DFT results

According to r²SCAN+rVV10, rhombohedral K₄LaCe₃S₈ (No. 166) has a mean Bader basin volume (K) of 21.3 Å³, a mean Bader basin volume (La) of 21.3 Å³, a mean Bader basin volume (Ce) of 20.7 Å³ and a mean Bader basin volume (S) of 35.2 Å³.
At the r²SCAN+rVV10 level, C14H11ClN4O2S (P-1) shows a quadrupole coupling size (Cl) of 70.2 MHz and a highest NQR line (Cl) of 35.2 MHz.
According to DFT-r2SCAN, orthorhombic Cu₄Au₂Ga (No. 65) has an interband ε2 (0.5 eV) of 87, an interband ε2 (0.75 eV) of 55, an interband ε2 (1 eV) of 48, an interband ε2 (1.25 eV) of 32, an interband ε2 (1.5 eV) of 19 and an interband ε2 (2 eV) of 12.
At the DFT-r2SCAN level, monoclinic Rb₃IrF₇ (No. 8) shows an electron density of states mass of 22 m_e, an effective density of conduction states at 300 K of 2.6e+21 per cm³, a distance to the next conduction band of its spin of 2.88 eV, a distance to the conduction bottom of the other spin of 2.53 eV, a hole mass of 34 m_e and a hole density of states mass of 11 m_e.
At the DFT-r2SCAN level, monoclinic Sr₂RhTiO₆ (No. 12) shows a states at the Fermi level per eV per atom of its element (Sr 4d) of 0.038, a states at the Fermi level per eV per atom of its element (Rh 4d) of 1.49, a states at the Fermi level per eV per atom of its element (Ti 3d) of 0.030 and a states at the Fermi level per eV per atom of its element (O 2p) of 0.22.
At the r²SCAN+rVV10 level, monoclinic Tl₄TeSe₄ (No. 12) shows a theoretical band gap with spin-orbit coupling of 0.00 eV.
At the DFT-r2SCAN level, orthorhombic TaWIr₂ (No. 47) shows a states at Fermi level with spin-orbit coupling of 0.62 per eV per atom and a cohesive energy with spin-orbit coupling of 7.44 eV/atom.
At the r²SCAN+rVV10 shifted to the HSE06 gap level, monoclinic US₂Br₂ (No. 12) shows a refractive index at long wavelengths of 2.10, an electronic permittivity of 4.43, a refractive index at 589 nm of 2.19, a birefringence at long wavelengths of 0.133, a birefringence at 589 nm of 0.175 and an onset of direct absorption at 1 per μm of 2.74 eV.
According to DFT-r2SCAN, tetragonal La₂AuAl₇ (No. 115) has a mean Bader basin volume (La) of 23.5 Å³, a mean Bader basin volume (Au) of 31.1 Å³ and a mean Bader basin volume (Al) of 18.8 Å³.
At the r²SCAN+rVV10 level, BiInS2 (P21/m) shows a quadrupole coupling size (In) of 310 MHz and a highest NQR line (In) of 51.0 MHz.
According to DFT-r2SCAN, orthorhombic Tb₃Cu₄Ge₄ (No. 71) has a plasma frequency of 3.18 eV, a rms Fermi velocity of 6.06 ×10⁵ m/s, a resistivity times mean free path of 31.1 ×10⁻¹⁶ Ω m², a lowest plasma frequency of 2.53 eV, a highest plasma frequency of 3.88 eV and a resistivity times mean free path along best axis of 22.4 ×10⁻¹⁶ Ω m².
At the DFT-r2SCAN level, La3MnPt8 (R3m) shows a formation energy of -1.01 eV per atom.
At the DFT-HSE06 level, anti-bixbyite Zn₃N₂ shows a theoretical least direct gap of 0.92 eV, a theoretical band gap with spin-orbit coupling of 0.91 eV and a theoretical least direct gap with spin-orbit coupling of 0.91 eV. In the lab, Zn3N2 (Ia-3) shows an optical gap of 1.25 eV (film, optical transmission) and a band gap of 0.99 eV (film, optical gaps extrapolated to remove the Moss-Burstein shift).
According to DFT-r2SCAN, monoclinic La₂Ir₂Cu (No. 15) has a volume of 21.5 Å³ per atom.
According to r²SCAN+U+rVV10 shifted to the HSE06 gap, MnInPuCl6 (P-31c) has a refractive index at 589 nm (across c) of 1.83 and a refractive index at 589 nm (along c) of 1.80.
According to DFT-r2SCAN, rhombohedral BiCoS₂ (No. 166) has a wavelength (dip in reflectance) of 550 nm and a reflectance (dip in reflectance) of 48 %.
At the DFT-r2SCAN level, tetragonal LaAgOS (No. 129) shows a shear modulus of 38.0 GPa, a Young's modulus of 98.3 GPa, a Poisson ratio of 0.29, a density of 6.50 g/cm³, a hydrostatic bulk modulus of 77.2 GPa and a universal anisotropy index of 0.40. When LaAgOS (P4/nmm) is measured, the density is 6.3 g/cm³ (directly measured, not from X-ray cell, measured density).
According to DFT-r2SCAN, orthorhombic LaPdGa₂Ge (No. 44) has a volume of 19.6 Å³ per atom.
At the r²SCAN+rVV10 shifted to the HSE06 gap level, Ba3Sn2As4 (P21/c) shows a theoretical onset above band gap of 0.22 eV, an onset of direct absorption at 10 per μm of 1.79 eV, a direct absorption at 589 nm of 20 per μm and an efficiency of an ideal solar cell 0.5 μm thick by direct absorption of 26.3 %.
According to DFT-r2SCAN, P2TeO7 (P-1) has an electron mass (at 3° from c) of 0.74 m_e, an electron mass (at 16° from [1−10]) of 1.2 m_e and an electron mass (at 24° from the normal to the bc plane) of 5.1 m_e.
According to DFT-r2SCAN, Ba8InSn2 (C2/m) has a log moment slope with log volume of 0.41 and a hydrostatic bulk modulus of 15.8 GPa.
At the r²SCAN+U level, trigonal MnVAsO₆ (No. 163) shows an electron density of states mass of 0.88 m_e, an effective density of conduction states at 300 K of 2.1e+19 per cm³, a distance to the next conduction band of its spin of 0.00 eV, a distance to the conduction bottom of the other spin of 0.20 eV, a hole mass of 1.3 m_e and a hole density of states mass of 1.7 m_e.
According to r²SCAN+U, triclinic Bi₂MnF₁₂ (No. 1) has an electron mass (at 13° from a) of 2.1 m_e, an electron mass (at 3° from [111]) of 2.8 m_e and an electron mass (at 26° from b) of 30 m_e.
According to r²SCAN+rVV10, cubic Fr₂LiBiI₆ (No. 225) has a formation energy of -1.20 eV per atom.